Computed values

| Formula | Space group | Case | experiment | Functional | Remark | Result |
|---|---|---|---|---|---|---|
| VReIrPt | Pmm2 | - | - | DFT-PBE | - | lattice parameter a 2.725 Å; unit-cell edge length b 4.396 Å; lattice constant c 4.812 Å; volumetric mass density 17.99 g/cm³; average nearest-neighbor distance 2.699 Å; minimum distance from Pt to its nearest neighbors 2.706 Å |
| ZnCdIn4Se8 | C2 | - | - | r²SCAN+rVV10 | - | theoretical VBM–CBM gap 1.39 eV |
| monoclinic ordered W$_{0.6}$Mo$_{0.4}$C | No. 8 | -1.5% (100) biaxial strain | - | DFT-PBEsol | - | mean density of states in a window of roughly ±0.2 eV centred on E$_{F}$ 0.177 states/eV per atom; elastic strain energy 12.72 meV per atom; avg. in-plane stress (+ = tension) -13.57 GPa |
| InN | F-43m | - | InN (wurtzite, P63mc): Debye temperature = 660 K (calorimetric, calorimetry) | GFN1-xTB (tight binding) | - | polycrystalline transverse sound velocity 2.240 km/s; Debye temperature from elastic constants 288.4 K |
| orthorhombic Pb$_{2}$SiC | No. 25 | - | - | PET-MAD-S 1.6 (machine-learned potential) | without LO-TO splitting | maximum zone-center phonon frequency (no LO-TO splitting) 879 cm^-1 |
| orthorhombic MnPbO$_{4}$ | No. 65 | - | - | PET-OMat-S (machine-learned potential) | without LO-TO splitting | maximum zone-center phonon frequency (no LO-TO splitting) 632 cm^-1 |
| trigonal Cd$_{2}$Zn$_{2}$S$_{3}$Se | No. 156 | - | - | r²SCAN+rVV10 | - | formation energy per atom -0.86 eV/atom |
| trigonal BaAl$_{2}$Si$_{2}$O$_{8}$ (barium aluminosilicate) | No. 147 | - | BaAl2Si2O8 (phase not stated): formation enthalpy = -4222.1 kJ/mol, or -3.3661 eV/atom (298 K) | SevenNet-l3i5 (machine-learned potential) | - | formation energy per atom -3.03 eV/atom |
| ZrPI | - | two-dimensional structure, biaxial strain ε$_{∥}$ = +2% | - | PET-MAD-S 1.6 (machine-learned potential) | - | elastic strain energy 7.853 meV per atom; average in-plane stress σ$_{2D}$ (+ tensile, − compressive) 1.359 N/m |
| Nb4As3P | C2 | -0.8% biaxial strain in the (010) plane | - | DFT-PBEsol | - | theoretical VBM–CBM gap 0.00 eV |
| monoclinic Ag$_{5}$AuSn$_{2}$ | No. 6 | - | - | PET-OMat-S (machine-learned potential) | - | minimum optical phonon frequency ω$_{min}$ at the Γ point (imaginary modes negative) 44.87 cm^-1 |
| trigonal PbSn$_{2}$SSe$_{2}$ | No. 164 | -3.6% (11$\bar{2}$0) biaxial strain | - | RPBE | - | elastic strain energy 22.52 meV per atom; avg. in-plane stress (+ = tension) -3.636 GPa |
| tetragonal LiMgH$_{2}$ | No. 123 | - | - | vdW-DF | - | formation energy per atom -0.09 eV/atom |
| tetragonal Ga$_{2}$AlP$_{3}$ | No. 119 | -2.4% (001) biaxial strain | - | PET-MAD-S 1.6 (machine-learned potential) | without LO-TO splitting | maximum zone-center phonon frequency (no LO-TO splitting) 461 cm^-1 |
| RuCo | R-3m | +3.6% shear strain between [11-20] and [1-100] | - | WC | not the ground state | mean density of states in a window of roughly ±0.2 eV centred on E$_{F}$ 1.383 states/eV per atom; Fermi-surface average of v$_{F}$ 4.040 10⁵ m/s; spin polarisation near the Fermi level -5.38 %; largest atomic spin magnetic moment 0.871 μB |
| trigonal ordered Sn$_{0.75}$Si$_{0.25}$ | No. 156 | -1% (0001) biaxial strain | - | DFT-PBE | - | ε$_{zz}$ (z normal to the (0001) plane) 0.391 % |
| Ba | Im-3m | - | volume = 63.44 Å³/atom (300 K, diffraction) | DFT-r2SCAN | - | cell volume per atom 64.6 Å³ per atom |
| rhombohedral AgInTe$_{2}$ (silver indium telluride) | No. 160 | - | AgInTe2 (I-42d): volume = 33.02 Å³/atom (diffraction) | DFT-PBEsol | - | cell volume per atom 26.6 Å³ per atom |
| monoclinic W$_{2}$MoSi$_{4}$Ge$_{2}$ | No. 5 | - | - | DFT-PBE | - | theoretical VBM–CBM gap 0.00 eV |
| zinc-blende SiGe | F-43m | - | - | AM05 | - | G$_{H}$ 56.85 GPa; E$_{Hill}$ 137.9 GPa; ΔE relative to Pmc21 7.65 meV per atom |
| ScTaV2Re2 | Imm2 | - | - | DFT-PBEsol | - | mean density of states in a window of roughly ±0.2 eV centred on E$_{F}$ 0.455 states/eV per atom |
| rhombohedral MgSiO$_{3}$ (magnesium metasilicate) | No. 155 | - | MgSiO3 (Pbca): volume = 10.41 Å³/atom (diffraction) | DFT-PBEsol | - | cell volume per atom 8.7 Å³ per atom |
| tetragonal NbRe$_{2}$ | No. 139 | - | - | DFT-PBE | - | formation energy per atom -0.02 eV/atom |
| orthorhombic ordered Sn$_{0.5}$Ge$_{0.5}$O$_{2}$ | No. 31 | - | - | GW (G0W0 from PBE) | - | theoretical lowest direct bandgap 2.085 eV |
| ZnN2O6 | Pa-3 | +3% uniaxial strain along [111], other dimensions held | - | DFT-PBEsol | - | directionally averaged hole effective mass (harmonic mean) 3.509 m₀; elastic strain energy 1.653 meV per atom; axial stress under uniaxial loading (tensile positive) 2.216 GPa |
| tetragonal YScN$_{2}$ | No. 123 | - | - | DFT-PBE | - | cell volume per atom 13.2 Å³ per atom |
| orthorhombic YAlO$_{3}$ (yttrium orthoaluminate) | No. 74 | - | - | HSE06@PBE | - | theoretical lowest direct bandgap 6.297 eV |
| monoclinic ordered Zr$_{0.25}$Ti$_{1.75}$N | No. 8 | -2% (001) biaxial strain | - | PET-OMat-S (machine-learned potential) | - | elastic strain energy 9.117 meV per atom; avg. in-plane stress (+ = tension) -6.550 GPa |
| rhombohedral ordered Mg$_{0.6}$Zn$_{0.4}$O | No. 166 | - | - | SevenNet-l3i5 (machine-learned potential) | - | bulk modulus B 154 GPa |
| CoSb6Se2 | P-62m | on the lattice of CoSb6Te2 | - | DFT (LDA) | - | total DOS at the Fermi energy 0.629 states/eV per atom |
| monoclinic ZrPt$_{3}$Se$_{8}$ | No. 10 | +0.8% (001) biaxial strain | - | vdW-DF | doubtful: it relaxed to a cell whose proportions differ from the given one's by over 8% | theoretical VBM–CBM gap 0.18 eV |
| orthorhombic Fe$_{2}$Pt$_{3}$PdNi$_{2}$ | No. 25 | uniaxial [001] strain of -2.4% | - | MACE-MPA-0 (machine-learned potential) | - | elastic strain energy 4.029 meV per atom; axial stress under uniaxial loading (tensile positive) -3.763 GPa |